Simulation summary

With r2SCAN, we obtain for TaPtAl (space group F-43m) a volume per atom of 18.3 A^3/atom. Calculations on Th2Au (space group I4/mcm) with PBE yield a volume per atom of 28.1 A^3/atom. Measurements on it find a volume of 27.79 Å³/atom (diffraction). With r2SCAN, we obtain for Ra3Ac4O9 (space group R3) a volume per atom of 22.0 A^3/atom. Calculations on AcIrGe (space group P4/nmm) with r2SCAN+rVV10 yield a volume per atom of 24.1 A^3/atom. Calculations on Pd11Tl5 (space group I4/mmm) with r2SCAN yield a volume per atom of 17.1 A^3/atom. Calculations on sulvanite-type Cu3VSe4 with r2SCAN yield a volume per atom of 21.7 A^3/atom. With r2SCAN+rVV10, we obtain for Ir2TlP2 (space group I4/mmm) a volume per atom of 19.8 A^3/atom. Calculations on CaMgAg2 (space group Fm-3m) with r2SCAN yield a volume per atom of 21.7 A^3/atom. With r2SCAN, we obtain for Tb3Ni4Cd2 (space group Amm2) a volume per atom of 18.5 A^3/atom. With r2SCAN+rVV10, we obtain for Ba2ZnAs2 (space group Ibam) a volume per atom of 30.2 A^3/atom. Measurements on Ba2ZnAs2 (Ibam) find a volume of 30.14 Å³/atom (200 K, diffraction). Calculations on ZnAl3As4 (space group P63mc) with r2SCAN yield a volume per atom of 22.8 A^3/atom. Calculations on Ga2Al3 (space group P-3m1) with r2SCAN yield a volume per atom of 16.6 A^3/atom.